First-principles data

formula & symmetry & system & functional & remark & result & experiment \\
\hline
Ti3Nb2Mo & P21/m, #11 & (10-1) slab & DFT-r2SCAN & - & surface energy per unit area 2.1 J/m² & - \\
TiTa4Nb4 & I4/mmm, #139 & - & DFT-r2SCAN & - & heat of formation 0.0 eV per atom & - \\
Au2Cd3 & P-3m1, #164 & - & DFT-r2SCAN & - & mean atomic volume 21 Å3/atom & - \\
NaLi2PS4 & I-42m & - & DFT-r2SCAN & - & heat of formation -1.1 eV per atom & - \\
chalcopyrite copper gallium telluride & I-42d, #122 & temperature: 300, carriers: holes, doping: 19 & r2SCAN's bands with HSE06's correction to the gap (with spin-orbit coupling) & - & calculated Eg (with SOC) 1.21 eV & band gap = 1.24 eV (300 K, p-type) \\
Hf6NiAl2 & P-62m, #189 & - & DFT-r2SCAN & - & incompressibility 126 GPa & - \\
SrMgPd & Pnma, #62 & H at an interstitial site & DFT-r2SCAN & - & binding energy of a single interstitial H atom 0.24 eV; excess volume of the cell with one added H atom over the pristine cell 6.9 Å3; total magnetic moment of the cell with one extra H atom relative to the pristine cell 0.00 Bohr magnetons & - \\
Bi3InTa4O16 & P2 & - & DFT-HSE06 & - & calculated VBM–CBM gap 4.1 eV & - \\
Li3BaMg & Cmcm, #63 & - & r2SCAN+rVV10 & - & elongation of the Wulff shape 1.01; flatness of the minimum-surface-energy crystal shape 1.002; dominant facet family's share of the equilibrium crystal shape (ECS) area 19 %; mean specific surface energy of the Wulff polyhedron 0.51 J/m²; formation energy of a 5 nm nanoparticle 0.118 eV per atom; degree of sphericity of the equilibrium crystal habit 0.96 & - \\
HfAl2 & Fd-3m & - & DFT-r2SCAN & - & heat of formation -0.5 eV per atom & - \\
Li2FeScO4 & I-4m2, #119 & - & r2SCAN+U & - & rigidity modulus 88 GPa; elastic modulus 216 GPa & - \\
CeTmRu & Pnma, #62 & - & DFT-r2SCAN & - & mean atomic volume 24 Å3/atom & - \\
Mo7SiS16 & Cm, #8 & - & r2SCAN+D4 & - & mean atomic volume 18 Å3/atom & - \\
LaNiBN & P4/nmm & (114) surface, no spin & DFT-r2SCAN & - & surface energy per unit area 1.2 J/m² & - \\
Sr8Al7 & P213, #198 & H at an interstitial site & DFT-r2SCAN & - & binding energy of a single interstitial H atom 0.83 eV; excess volume of the cell with one added H atom over the pristine cell -3.2 Å3; total magnetic moment of the cell with one extra H atom relative to the pristine cell -0.81 Bohr magnetons & - \\
Pd5Se2 & C2/c, #15 & (111) slab & DFT-r2SCAN & - & r2SCAN-calculated energy of nondissociative adsorption of H2O -0.46 eV & - \\
Zn7Pt(O2)8 & R-3, #148 & - & r2SCANh & the magnetic order is undecided & maximum on-site magnetic moment 1.22 Bohr magnetons; magnetisation μ0M 0.00 T; energy change from FM to the most stable non-FM ordering -1 meV per magnetic atom & - \\
TmLuOs & Pnma, #62 & - & DFT-HSE06 & 4f levels left out & calculated VBM–CBM gap 0.0 eV & - \\
anti-bixbyite beryllium nitride & - & - & DFT-HSE06 & - & calculated VBM–CBM gap 4.6 eV & Be3N2 (Ia-3): band gap = 3.8 eV (film, ellipsometry) \\
GdBN2 & R-3c, #167 & - & r2SCAN+rVV10 & the magnetic order is undecided & maximum on-site magnetic moment 6.90 Bohr magnetons; magnetisation μ0M 0.60 T; energy change from FM to the most stable non-FM ordering -4 meV per magnetic atom & - \\
Y3Sb2Te & Immm, #71 & - & r2SCAN+rVV10 & - & mean atomic volume 29 Å3/atom & - \\
SrAg8In4 & I4/mmm & (112) surface & DFT-r2SCAN & - & surface energy per unit area 0.6 J/m² & - \\
Hf11N12 & P-1 & (001) surface & DFT-r2SCAN & on (001), O next to Hf, H to Hf and N & dissociation barrier of adsorbed H2O (r2SCAN) 0.12 eV; r2SCAN saddle-point energy for H2O dissociation -0.595 eV & - \\
Rh7Bi4S4 & C2/m & (001) surface & DFT-r2SCAN & - & surface energy per unit area 0.6 J/m² & - \\